Calculated properties

LDA gives 1T-PtSe2 (P-3m1) (remark: without LO-TO splitting) a maximum zone-center phonon frequency (no LO-TO splitting) of 221 cm-1.
HSE gives Zr3Si3N8 (P-6) (on the lattice of Ge3Si3N8) a theoretical band gap of 2.0 eV.
AM05 predicts that galena (PbS) (Fm$\bar{3}$m) (at 2 GPa) has a CBM effective mass of 0.13 m0. When PbS (halite, Fm-3m) at ambient pressure is measured, the electron mass is 0.16 m_e (density-of-states).
LDA predicts that ScCu$_2$ (I4/mmm) has a formation enthalpy of -0.2 eV/atom.
PBE0@PBE gives ordered K$_{0.5}$Li$_{0.5}$TaSe$_3$ (R3) a theoretical E$_g$ (direct) of 1.428 eV.
GGA-PBE gives GeTiO$_4$ (I4$_1$md) a formation enthalpy of -2.3 eV/atom.
MACE-MPA-0 (machine-learned potential) gives Ta$_6$HfSiC$_4$ (P$\bar{6}$m2) a Voigt–Reuss–Hill shear modulus of 82.95 GPa, a Young's modulus E in the Hill approximation of 225.1 GPa, an elastic modulus C$_{11}$ of 407.4 GPa, an elastic modulus C$_{12}$ of 198.9 GPa, an elastic modulus C$_{13}$ of 191.8 GPa and an elastic modulus C$_{33}$ of 381.1 GPa.
GFN1-xTB (tight binding) gives Al5P4As (R3m) an elastic modulus C$_{44}$ of 31.32 GPa.
PBE+rVV10L gives B1 InN an incompressibility of 166 GPa. In the lab, it shows a bulk modulus of 170 GPa.
PBE+D3(BJ) gives ordered In$_{0.75}$Ga$_{0.25}$Se$_{0.5}$S$_{0.5}$ (P3m1) (-1.5% biaxial strain in the (0001) plane) a CBM effective mass of 0.13 m0.
GGA-PBEsol predicts that TaWN2 (P-6m2) has an electronic density of states near the Fermi level (within about 0.2 eV) of 0.414 states/eV per atom and a mean magnitude of the group velocity on the Fermi surface of 5.648 10⁵ m/s.
HSE predicts that a 2D sheet of ZrSeTe has a theoretical E$_g$ (direct) of 1.056 eV.
MACE-MPA-0 (machine-learned potential) gives Nb$_2$BO (R$\bar{3}$m) a Voigt–Reuss–Hill shear modulus of 82.08 GPa, a Young's modulus E in the Hill approximation of 220.7 GPa, an elastic modulus C$_{11}$ of 349.7 GPa, an elastic modulus C$_{12}$ of 187.8 GPa, an elastic modulus C$_{13}$ of 177.0 GPa and an elastic modulus C$_{33}$ of 346.6 GPa.
HSE predicts that marcasite-type FeSe$_2$ (Pnnm) (+2.4% uniaxial strain along [010]) (remark: doubtful) has a theoretical E$_g$ (direct) of 2.052 eV.
GGA-PBEsol gives NaAs (P2$_1$2$_1$2$_1$) (at 4 GPa) a cell volume per atom of 21 Å³/atom.
WC gives Na3AlCSe (Ima2) a theoretical band gap of 0.5 eV.